Calculated properties

monoclinic ordered Ge$_{0.3125}$Si$_{0.6875}$ (Pm) (under biaxial strain of +1% in the (001) plane) was studied in Tersoff (force field), where its V/N equals 21 Å³ per atom. trigonal HfZrCN (P3m1) (-1.2% strain applied along the [1-100] axis) was studied in optB88-vdW, where its V/N equals 12 Å³ per atom. Within DFT-PBE, TiTa8AlC6 (P-6m2) (-3% uniaxial strain along [11-20]) is found to have a V/N of 13 Å³ per atom. Within DFT (r2SCAN), tetragonal GeSb$_{2}$Se$_{4}$ (I-4m2) (under 1 GPa) is found to have a V/N of 26 Å³ per atom. Within DFT-PBE, tetragonal PtGa$_{2}$ (I4/mcm) is found to have a V/N of 17 Å³ per atom. Measurements on PtGa2 (Fm-3m) find a volume of 17.21 Å³/atom (diffraction). trigonal BaHfS$_{3}$ (P3m1) was studied in DFT (r2SCAN), where its V/N equals 25 Å³ per atom. Within TPSS, orthorhombic RuNiAl$_{2}$ (Pmmm) (P4/mmm site ordering, fraction of unlike pairs = 33%) is found to have a V/N of 13 Å³ per atom. monoclinic ordered Ge$_{0.5}$Si$_{2.5}$N$_{4}$ (Pm) (under biaxial strain of -1.5% in the (001) plane) was studied in DFT-PBE, where its V/N equals 11 Å³ per atom. Within PET-OMat-S (machine-learned potential), monoclinic SnSi$_{3}$CGe$_{3}$ (Pm) (under biaxial strain of +2% in the (001) plane) is found to have a V/N of 21 Å³ per atom. Within RPBE+D3, TlGaSeTe (R3m) is found to have a V/N of 31 Å³ per atom. Within DFT-PBEsol, PbSiC2 (P3m1) is found to have a V/N of 14 Å³ per atom. monoclinic ordered Ge$_{0.25}$Si$_{0.75}$O$_{2}$ (C2) was studied in DFT-PBEsol, where its V/N equals 15 Å³ per atom. rhombohedral BiSb$_{3}$Se$_{3}$Te$_{3}$ (R3m) was studied in PET-OMat-S+D3(BJ) (machine-learned potential), where its V/N equals 29 Å³ per atom. Within PBE+U, orthorhombic NaCaCo$_{2}$F$_{7}$ (Imma) is found to have a V/N of 13 Å³ per atom. Within PET-MAD-S 1.6 (machine-learned potential), rhombohedral Sb (R-3m) is found to have a V/N of 32 Å³ per atom. Measurements on Sb (R-3m) find a volume of 30.14 Å³/atom (diffraction). Within DFT-PBE, hexagonal VRuSi (P-62m) is found to have a V/N of 14 Å³ per atom.